## thiourea (CH4N2S) phase VI (Pnma), at 3 GPa
rVV10 results
CBM effective mass: 1.70 m_0

## HfCaN2 (Imma, No. 74), P-1-type ordering
WC+SOC results
density of states N(E) averaged over approximately EF ± 0.4 eV: 0.116 states/eV per atom

## lithium metasilicate (Li2SiO3) (Cmc2_1, No. 36), uniaxial strain ∥ [010]: +2.4%
PBEsol results
theoretical E_gap: 5.07 eV

## GaCuDy2 (P4/mmm, No. 123)
SevenNet-l3i5 (machine-learned potential) results
remark: not the ground state
bulk elastic modulus: 70 GPa

## NbSr4Sb3O14 (Cm, No. 8)
HSE06 results
theoretical E_gap: 2.33 eV

## B2Al3InN6 (P1, No. 1)
TASK results
theoretical E_gap: 4.06 eV

## MgLi2Br4 (Cmmm, No. 65), uniaxial strain ∥ [010]: -0.8%
HSE06+BSE results
real part of the complex refractive index at 589 nm with excitonic effects: 2.029

## Ba3GeS4 (P4/mmm, No. 123)
mBJ results
CBM effective mass: 0.33 m_0

## CdHgSeTe (P-4m2, No. 115)
r2SCAN results
V/N: 32.2 Å^3/atom

## LaBaNaBr6 (P3, No. 143)
GW (G₀W₀@HSE06) results
theoretical smallest valence-to-conduction band gap at the same k-point: 6.740 eV

## Ba5Ga5Si (P-6m2)
PBEsol results
density of states N(E) averaged over approximately EF ± 0.4 eV: 0.462 states/eV per atom

## VTiHf2O8 (Pmm2, No. 25), uniaxial strain ∥ [010]: +1.6%
PET-OMat-S (machine-learned potential) results
strain energy per atom: 2.563 meV/atom
tension-positive uniaxial stress: 3.982 GPa

## cubic copper(I) nitride
PET-OMat-S (machine-learned potential) results
V/N: 13.8 Å^3/atom
measured: volume 13.87 Å³/atom (diffraction)

## LuZn2SbO6 (R3)
WC results
theoretical E_gap: 2.17 eV

## CuP2VS6 (P2/c)
r2SCAN+D3(BJ) results
remark: not the ground state
density of states N(E) averaged over approximately EF ± 0.4 eV: 0.466 states/eV per atom
spin polarization near EF: 61.33 %
maximum site-projected spin moment: 2.105 μB

## cubic perovskite NbBaO3 (Pm-3m, No. 221)
LDA results
Poisson's ratio (Hill): 0.278
speed of sound (longitudinal, polycrystalline): 7.007 km s⁻¹
transverse sound velocity vt of the polycrystalline aggregate: 3.889 km s⁻¹
Debye temperature from elastic wave velocities: 544.6 K

## C3H6Cl6Si3 (P-1, No. 2), 2 GPa
rVV10 results
theoretical E_gap: 4.92 eV

## AlTaK2O6 (Fm-3m, No. 225), uniaxial strain ∥ [001]: -4.5%
SOGGA results
density of states N(E) averaged over approximately EF ± 0.2 eV: 0.603 states/eV per atom
strain energy per atom: 24.19 meV/atom
tension-positive uniaxial stress: -15.49 GPa

## AgIn8Bi2 (C2/m), -3.6% biaxial strain in the (100) plane
PBEsol results
V/N: 25.8 Å^3/atom

## anatase-type tin dioxide (I4_1/amd, No. 141)
r2SCAN results
V/N: 13.7 Å^3/atom
measured: SnO2 (P42/mnm): volume 11.92 Å³/atom (diffraction)

## ZnHg2SeTe2 (P3m1, No. 156), 2 GPa
MACE-MPA-0 (machine-learned potential) results
V/N: 31.0 Å^3/atom

## Ni5Co4Mo3 (P4/mmm, No. 123)
vdW-DF2 results
density of states N(E) averaged over approximately EF ± 0.4 eV: 1.300 states/eV per atom

## NpSO5, 2D sheet, in-plane εxx = εyy = +3.6%
HSE06 results
net magnetization: 0.14 μ_B/atom

## Ni9Fe2Si (P4/mmm, No. 123)
r2SCAN results
calculated density: 8.628 g/cm³
mean distance to the closest neighbouring atom: 2.464 Å
a-axis lattice constant: 3.501 Å
unit-cell edge length c: 10.49 Å
⟨d⟩ from the Si site to its 12 NNs: 2.460 Å